First-principles data

## Ge2CO6 (C222), at 5 GPa
DFT-PBE results
remark: doubtful
m_h* (harmonic average over directions): 2.769 m0

## rutile nickel(II) fluoride (P4_2/mnm)
MACE-MPA-0 (machine-learned potential) results
remark: without LO-TO splitting
highest Γ-point phonon frequency: 469 1/cm

## Ni2CoMn (Pmm2), -4.5% isotropic strain within the (001) plane
DFT-PBEsol results
a: 3.321 Å
b-axis lattice constant: 3.338 Å
lattice parameter c: 10.92 Å
density ρ: 9.511 g/cm3
avg. NN distance r_NN: 2.355 Å
distance from nickel to the closest atom in its first coordination shell: 2.355 Å

## vanadium dioxide(B), shear strain of +4.5% between the [010] and [100] directions
MACE-MPA-0 (machine-learned potential) results
energy relative to the unstrained structure: 2.825 meV per atom
shear stress τ: 1.690 GPa

## Al3As2Sb (P3m1), +0.5% isotropic strain within the (10-10) plane
DFT-r2SCAN results
remark: doubtful
electron band mass: 0.34 m0

## lithium tantalate (Cmcm)
SevenNet-l3i5+D3(BJ) (machine-learned potential) results
relative total energy (R3c phase taken as zero): 201.8 meV per atom

## Mn2YGe2C (P4/mmm)
DFT-PBEsol results
magnetic moment: 0.20 μB per atom

## Bi3SbTe6, two-dimensional structure, uniaxial ε = +2.4% along the shortest lattice translation
HSE06@PBE results
VBM depth below vacuum: 5.58 eV

## NbSi6C7 (R3m)
revPBE results
electronic DOS in a window of about ±0.4 eV centered on the Fermi energy: 0.177 states/eV per atom

## Hf6BiSb (P-6m2)
DFT-PBE results
electronic DOS in a window of about ±0.2 eV centered on the Fermi energy: 1.222 states/eV per atom

## AlB2N2As (Cm)
r²SCAN+rVV10 results
electron band mass: 0.48 m0

## HfMoZrNbO8 (P2)
DFT (LDA) results
electronic DOS in a window of about ±0.4 eV centered on the Fermi energy: 0.296 states/eV per atom
spin polarization near E_F: 42.70 %
maximum site-projected spin moment: 1.859 Bohr magnetons

## 3R-gallium(II) selenide
HSE06@PBE results
calculated VBM–CBM gap: 1.40 eV
measured: band gap 2.0 eV

## B2PN (P-4m2)
PET-OMAD-S (machine-learned potential) results
c44: 229.2 GPa
polycrystalline Poisson's ratio ν (Hill average): 0.171
theoretical Vickers hardness (H_v, empirical model): 28.47 GPa
polycrystalline P-wave velocity: 12.19 km/s
isotropic aggregate V_S: 7.682 km/s
Debye temperature Θ_D from the average sound velocity: 1226 K

## GaTlCo4Re2 (R-3m)
DFT-PBE results
remark: not the ground state
density ρ: 13.33 g/cm3
avg. NN distance r_NN: 2.463 Å
a: 4.146 Å
lattice parameter c: 22.15 Å
average distance from the Re site to its 14 nearest neighbors: 2.794 Å

## Ge3Si3N8 (Pm)
DFT-PBE results
calculated minimum direct band gap: 3.391 eV